Simulation summary

CsNp(PO4)2 [P-3]
functional: r2SCAN
phonon contribution to the Helmholtz free energy (T = 50 K): 79 meV per atom
phonon contribution to the Helmholtz free energy (T = 100 K): 76 meV per atom
phonon contribution to the Helmholtz free energy (T = 200 K): 62 meV per atom
phonon contribution to the Helmholtz free energy (T = 298 K): 42 meV per atom
phonon contribution to the Helmholtz free energy (T = 600 K): -53 meV per atom
phonon contribution to the Helmholtz free energy (T = 1000 K): -232 meV per atom

LaY3(BO3)4 [No. 155]
functional: r2SCAN
remark: signs depend on the cell's orientation
frequency-doubling coefficient d11: 2.42 pm/V

β-TaON
functional: r2SCAN
remark: without LO-TO splitting
top zone-centre optical mode: 845 cm-1
experiment: highest zone-centre phonon = 835 cm⁻¹ (powder, Raman at ambient conditions)

SrCaZnSbAs [No. 36]
functional: r2SCAN+rVV10
mean on-site force constant Φii of Sr: 68 N/m
mean on-site force constant Φii of Ca: 80 N/m
mean on-site force constant Φii of Zn: 66 N/m
mean on-site force constant Φii of Sb: 101 N/m
mean on-site force constant Φii of As: 99 N/m

I-Cu2WS4, valence-band holes
functional: r2SCAN + spin-orbit coupling
300 K Seebeck coefficient when doped to 1e+18 carriers per cubic centimeter: 612 μV/K
300 K Seebeck coefficient when doped to 1e+19 carriers per cubic centimeter: 416 μV/K
300 K Seebeck coefficient when doped to 1e+20 carriers per cubic centimeter: 234 μV/K
300 K Seebeck coefficient when doped to 1e+21 carriers per cubic centimeter: 90 μV/K

MgBe2As2 [No. 164]
functional: r2SCAN
root-mean-square displacement of Mg along one axis at 0 K: 0.063 Å
root-mean-square displacement of Be along one axis at 0 K: 0.072 Å
root-mean-square displacement of As along one axis at 0 K: 0.040 Å

Ba2TbNbO6 [No. 87]
functional: r2SCAN
percent change in lattice parameter a per 1% change in volume: 0.36
Δc/c (%) per 1% ΔV/V: 0.27

ThHTeI [No. 160], at 300 K
functional: r2SCAN+rVV10
median group velocity vg of the heat carriers in the direction of maximum thermal conductivity: 1.7 km/s
τ_median of heat carriers along the axis of largest κ: 24 ps

La3AsO6 [No. 36]
functional: r2SCAN
remark: signs depend on the cell's orientation
frequency-doubling coefficient d33: -7.28 pm/V
frequency-doubling coefficient d31: 0.88 pm/V
frequency-doubling coefficient d32: 0.78 pm/V

Ag2Al2TeS3 [No. 5]
functional: r2SCAN
nearest-neighbour Al–S distance: 2.27 Å
nearest-neighbour Ag–S distance: 2.56 Å
nearest-neighbour Al–Te distance: 2.59 Å

SrNi2P2 [No. 139]
functional: r2SCAN
√⟨u_c²⟩ of Sr at 298 K: 0.094 Å
Sr RMS displacement ⊥ c at 298 K: 0.090 Å
√⟨u_c²⟩ of Ni at 298 K: 0.106 Å
Ni RMS displacement ⊥ c at 298 K: 0.089 Å
√⟨u_c²⟩ of P at 298 K: 0.102 Å
P RMS displacement ⊥ c at 298 K: 0.085 Å

Er2Si2O7 [No. 12]
functional: r2SCAN
rms displacement of Er along the a axis at 298 K: 0.061 Å
√⟨u_b²⟩ of Er at 298 K: 0.063 Å
√⟨u_c²⟩ of Er at 298 K: 0.073 Å
rms displacement of Si along the a axis at 298 K: 0.059 Å
√⟨u_b²⟩ of Si at 298 K: 0.069 Å
√⟨u_c²⟩ of Si at 298 K: 0.060 Å

SrGa2Se2S2 [No. 66], valence-band holes
functional: HSE06 + spin-orbit coupling
300 K Seebeck coefficient when doped to 1e+18 carriers per cubic centimeter: 561 μV/K
300 K Seebeck coefficient when doped to 1e+19 carriers per cubic centimeter: 363 μV/K
300 K Seebeck coefficient when doped to 1e+20 carriers per cubic centimeter: 175 μV/K
300 K Seebeck coefficient when doped to 1e+21 carriers per cubic centimeter: 46 μV/K

tetragonal SrSnO3 [No. 140], free carriers (electrons)
functional: r2SCAN + spin-orbit coupling
300 K Seebeck coefficient when doped to 1e+18 carriers per cubic centimeter: -341 μV/K
300 K Seebeck coefficient when doped to 1e+19 carriers per cubic centimeter: -158 μV/K
300 K Seebeck coefficient when doped to 1e+20 carriers per cubic centimeter: -44 μV/K

CaAl2O4 [No. 4]
functional: r2SCAN
largest ωLO among the polar modes: 941 cm-1

Ba4Bi3SbO12 [No. 12], valence-band holes
functional: HSE06 + spin-orbit coupling
maximum PF/τ at 300 K: 23 ×10¹⁰ W/(m K² s)
maximum PF/τ at 600 K: 49 ×10¹⁰ W/(m K² s)
maximum PF/τ at 900 K: 65 ×10¹⁰ W/(m K² s)